At the HSE06@PBE level, ordered HfSn<sub>0.5</sub>Si<sub>0.5</sub>O<sub>4</sub> [I-4m2, #119] ((110) biaxial strain, ε = -4.5%) shows a computed direct band gap of 5.782 eV.
At the HSE06@PBE level, NaGeI3 [P21/m] shows a computed direct band gap of 3.215 eV.
According to GW (G0W0@PBE), orthorhombic InS [Pnnm] has a computed direct band gap of 2.214 eV. Measurements on InS (Pnnm) find a smallest direct gap of 2.58 eV (orthorhombic, single crystal, 10 K, optical absorption).
At the HSE06@PBE level, CdAl2O4 [I-4] (at 4 GPa) shows a computed direct band gap of 4.927 eV.
At the mBJ level, SnO<sub>2</sub> (tin(IV) oxide) [P3<sub>2</sub>21, #154] (fixed TiO<sub>2</sub> cell) shows a computed direct band gap of 3.951 eV. Experimentally, unstrained SnO2 (tetragonal, P42/mnm) has a band gap of 3.6 eV.
At the HSE06 level, a 2D form of PbTiBr<sub>6</sub> (uniaxially strained by +3.2% along a shortest lattice vector) shows a computed direct band gap of 2.393 eV.
According to HSE06, ordered CdSe<sub>0.75</sub>Te<sub>0.25</sub> [P3m1, #156] has a computed direct band gap of 0.966 eV.
At the r²SCAN level, ordered Sn<sub>0.5</sub>Si<sub>0.5</sub>O<sub>2</sub> [Pmma, #51] (under 3 GPa) shows a computed direct band gap of 3.224 eV.
According to HSE06, TiO<sub>2</sub> (titanium(IV) oxide) [P4<sub>2</sub>/nmc, #137] (under 8 GPa) has a computed direct band gap of 4.016 eV. When TiO2 (anatase, I41/amd) at ambient pressure is measured, the smallest direct gap is 3.5 eV.
According to vdW-DF, Ba<sub>3</sub>HfTi<sub>2</sub>O<sub>9</sub> [P4mm, #99] has a computed direct band gap of 2.043 eV.
At the rev-vdW-DF2 level, GeBr<sub>4</sub> (tetrabromogermane) [P-43m, #215] (+4.5% biaxial (001) strain at constant perpendicular cell length) shows a computed direct band gap of 2.168 eV.
At the PBEsol level, B4 magnesium monoxide (+1.6% uniaxial strain parallel to [0001]) shows a computed direct band gap of 3.408 eV. Experiment gives unstrained MgO (Fm-3m) a band gap of 8.0 eV (probably optical gap).